Simulation summary

According to SCAN, zinc-blende CdTe (+1% (001) biaxial strain) has a volume per atom of 34.7 Å³ per atom. As measured, unstrained CdTe (F-43m) has a volume of 34.01 Å³/atom (diffraction).
At the PET-OMAD-S (machine-learned potential) level, CsCl-type CsI in Pm-3m shows a compression modulus of 12 GPa. When it is measured, the bulk modulus is 12.6 GPa (CsCl type, 286 K, adiabatic, from single-crystal constants, ultrasonic pulse).
According to PBEsol, γ-MoC in P-6m2 has a calculated density of 8.826 g/cm3, a mean nearest-neighbour (NN) spacing of 2.181 angstrom, a lattice parameter a of 2.891 angstrom, a c of 2.807 angstrom and an average distance from Mo to its 6 nearest neighbors of 2.181 angstrom. Measurements on it find a density of 8.7 g/cm³ (γ, hexagonal) and a = 2.9 Å (γ, hexagonal).
At the PET-OMAD-S (machine-learned potential) level, YPtSb in F-43m (at 1.5 GPa) shows a directionally averaged lattice thermal conductivity κ$_{L}$ at 300 K of 7.186 W m-1 K-1 and a Tr(κ$_{L}$)/3 at 300 K with zero isotopic mass variance of 7.218 W m-1 K-1.